Simulation summary

RPBE run on PdAuSb2 (space group P-3m1), (10-10) surface finished: RPBE ΔE_ads(*C) = 3.98 eV, RPBE Ead(CH₃) = 0.83 eV, energy of adsorption of C minus that of CH₃ using the Hammer–Hansen–Nørskov revised PBE (RPBE) functional = 3.15 eV
DFT (r2SCAN) run on KTeF5 (space group P4/nmm) finished: volume per atom = 16.4 Å3/atom [expt.: KTeF5 (Pbcm): volume = 17.39 Å³/atom (diffraction)]